First-principles data

Calculations on AlHf<sub>2</sub>C MAX phase in #194 with r²SCAN yield an atomic volume of 16.5 A^3/atom.
With Stillinger-Weber (force field), we obtain for CdZn3S4 in Amm2 an atomic volume of 21.1 A^3/atom.
With LDA, we obtain for ordered Si<sub>0.4</sub>Ge<sub>0.6</sub> in #166 an atomic volume of 21.4 A^3/atom.
Calculations on YLiTeSe in #160 with LDA yield an atomic volume of 23.9 A^3/atom.
Calculations on AgSbAs<sub>2</sub> in #122 with HISS yield an atomic volume of 27.0 A^3/atom.
With r²SCAN, we obtain for CuCo<sub>2</sub>Nb<sub>3</sub> in #164 an atomic volume of 14.2 A^3/atom.
Calculations on Li<sub>3</sub>Au in #221 with r²SCAN yield an atomic volume of 15.5 A^3/atom. When Li3Au (Fm-3m) is measured, the volume is 15.64 Å³/atom (diffraction).
Calculations on Ga (gallium) in #166 (at p = 3 GPa) with PBEsol yield an atomic volume of 20.9 A^3/atom. Experiment gives Ga (Cmcm) at ambient pressure a volume of 18.63 Å³/atom (220 K, diffraction).
Calculations on In<sub>5</sub>N<sub>2</sub>PSbAs in #8 with SevenNet-l3i5 (machine-learned potential) yield an atomic volume of 23.5 A^3/atom.
Calculations on MgTiIrAl in F-43m (+0.8% biaxial strain in the (001) plane) with MACE-MPA-0 (machine-learned potential) yield an atomic volume of 15.4 A^3/atom.
With r²SCAN, we obtain for wolframite-type scandium tantalate in #13 an atomic volume of 11.6 A^3/atom.
With r²SCAN, we obtain for In<sub>2</sub>ZrY in #225 an atomic volume of 24.2 A^3/atom.
With PBEsol, we obtain for ScMgNS in #123 an atomic volume of 14.1 A^3/atom.
Calculations on TaRuRhCu in Pmmm with PBEsol yield an atomic volume of 13.8 A^3/atom.
With r²SCAN, we obtain for Cd<sub>2</sub>Li<sub>2</sub>K<sub>2</sub>Se<sub>3</sub>S in #5 an atomic volume of 25.3 A^3/atom.
Calculations on Mg<sub>2</sub>V<sub>2</sub>O<sub>7</sub> (magnesium pyrovanadate) in #2 ((010) in-plane biaxial strain of -3%) with r²SCAN yield an atomic volume of 11.6 A^3/atom. As measured, unstrained Mg2V2O7 (P-1) has a volume of 12.13 Å³/atom (diffraction).
With HSE06, we obtain for IrLaGe in #129 an atomic volume of 22.4 A^3/atom.
With HISS, we obtain for Na<sub>4</sub>Fr<sub>4</sub>Te<sub>3</sub>Se in #107 an atomic volume of 39.9 A^3/atom.
With OFR2, we obtain for Sn<sub>4</sub>NiIr in #123 an atomic volume of 20.5 A^3/atom.
Calculations on InZnCa in #12 with WC yield an atomic volume of 22.9 A^3/atom.
With PET-OMat-S (machine-learned potential), we obtain for Zr<sub>2</sub>NbC in #63 ((010) in-plane biaxial strain of +1%) an atomic volume of 16.9 A^3/atom.
Calculations on IrPtSi in #129 with PBEsol yield an atomic volume of 14.7 A^3/atom.
With r²SCAN, we obtain for Ni<sub>3</sub>S<sub>2</sub> (nickel subsulphide) in #155 an atomic volume of 13.1 A^3/atom. As measured, it has a volume of 13.50 Å³/atom (diffraction).
Calculations on hexagonal close-packed zirconium with r²SCAN yield an atomic volume of 23.5 A^3/atom. When Zr (P63/mmc) is measured, the volume is 23.28 Å³/atom (diffraction).